First-principles data

We ran r2SCAN meta-GGA on IrCaTeO6 in P-31c and found that its net moment is 0.00 μB per atom.
When Nb3NiSe6 in P6322 is calculated with r2SCAN meta-GGA, the net moment is 0.00 μB per atom.
When Ba5Sb2P in C2/c is calculated with r2SCAN+rVV10, the net moment is 0.12 μB per atom.
We ran r2SCAN meta-GGA on Ir4Rh15Fe in P4/mmm and found that its net moment is 0.00 μB per atom.
We ran r2SCAN meta-GGA on La5Ca2Si2 in Cmce and found that its net moment is 0.00 μB per atom.
When CdCeKCl6 in P-31c is calculated with r2SCAN+U, the net moment is 0.11 μB per atom.
We ran r2SCAN+U+rVV10 on VCeBr6 in C2/m and found that its net moment is 0.38 μB per atom.
When Cu3S2F2 in P21/c is calculated with r2SCAN meta-GGA, the net moment is 0.00 μB per atom.
We ran r2SCAN+U+rVV10 on VAgCs2Br6 in Fm-3m and found that its net moment is 0.00 μB per atom.
When Mg6Y2Ca in P6/mmm is calculated with r2SCAN meta-GGA, the net moment is 0.08 μB per atom.
When AuPbAg2Br8 in P2/m is calculated with r2SCAN+rVV10, the net moment is 0.10 μB per atom.
When LaCa3 in P4/nmm is calculated with r2SCAN meta-GGA, the net moment is 0.00 μB per atom.
We ran r2SCAN meta-GGA on Pt3Gd in Pm-3m and found that its net moment is 0.00 μB per atom.
When CuNi4W in C2/m is calculated with r2SCAN meta-GGA, the net moment is 0.10 μB per atom.
We ran r2SCAN+U on VCs3OF5 in I4mm and found that its net moment is 0.10 μB per atom.
We ran r2SCAN+U+rVV10 on MoTlK2Cl8 in P2/m and found that its net moment is 0.00 μB per atom.
When FeMn3 in P21/m is calculated with r2SCAN meta-GGA, the net moment is 0.00 μB per atom.
We ran r2SCAN+U on Co3LaO6 in C2/m and found that its net moment is 0.00 μB per atom.
We ran r2SCAN meta-GGA on CrWP in Pnma and found that its net moment is 0.00 μB per atom.
When YTi2Ga2 in I4/mmm is calculated with r2SCAN meta-GGA, the net moment is 0.00 μB per atom.
When TaMnMgO6 in P42nm is calculated with r2SCAN+U, the net moment is 0.22 μB per atom.
When CuNi8Ca3 in R3m is calculated with r2SCAN meta-GGA, the net moment is 0.21 μB per atom.
We ran r2SCAN meta-GGA on triclinic Mo2GdKO8 and found that its net moment is 0.00 μB per atom.
We ran r2SCAN+U on Mn2Sr2RaSi4O14 in C2 and found that its net moment is 0.35 μB per atom.
When CoFeSrGe2 in I-4m2 is calculated with r2SCAN meta-GGA, the net moment is 0.00 μB per atom.
We ran r2SCAN meta-GGA on Rh6CrW in P4/mmm and found that its net moment is 0.27 μB per atom.
When V3Cr2 in I4/mmm is calculated with r2SCAN meta-GGA, the net moment is 0.18 μB per atom.
When Np3NiO10 in P-1 is calculated with r2SCAN meta-GGA, the net moment is 0.00 μB per atom.
When CoLiRbCl4 in P21/m is calculated with r2SCAN+U+rVV10, the net moment is 0.00 μB per atom.
We ran r2SCAN+U on Mn2YBaO5 in P4/mmm and found that its net moment is 0.00 μB per atom. When Mn2YBaO5 (P4/nmm) is measured, the saturation moment per atom is 0.1056 μB (powder, magnetization).
We ran r2SCAN meta-GGA on Os6Eu4O19 in I23 and found that its net moment is 0.00 μB per atom.
When Fe8WHf3 in R3m is calculated with r2SCAN meta-GGA, the net moment is 1.36 μB per atom.